We ran r2SCAN on BaSrAl4O8 (Imm2) and found that its D_calc is 3.95 g/cm3, its decomposition energy (negative if stable) is -13 meV/atom and its E_coh per atom is 6.26 eV atom⁻¹.

When tetragonal InMg2CuSe4 (I-42m) (light: 638, lifetime: 1, gap: HSE06, bands: semilocal) is calculated with HSE06, with r2SCAN's spin-orbit correction, the calculated band-gap energy (E_g) in the PV cell is 1.86 eV.

We ran r2SCAN on trigonal Ba3P6O6N8(21-30) (P-3) and found that its surface energy is 1.06 J/m^2.

When monoclinic Zn2Si2As3P (C2) is calculated with r2SCAN, the net magnetization is 0.00 Bohr magnetons per atom.

We ran r2SCAN on orthorhombic NbSrO3(001) and found that its work function Φ is 2.74 eV.

We ran r2SCAN on rhombohedral ScAsO3(10-11) (R3m) and found that its surface energy is 0.81 J/m^2.

When CaCu3Mn4O12 (Im-3) is measured, the volume is 9.49 Å³/atom (diffraction). We ran r2SCAN on quadruple perovskite CaCu3Mn4O12 (Im-3) and found that its volume is 9.3 Å^3/atom.

When rhombohedral BaTl2O2 (R-3m) is calculated with r2SCAN, the formation enthalpy is -1.50 eV atom⁻¹.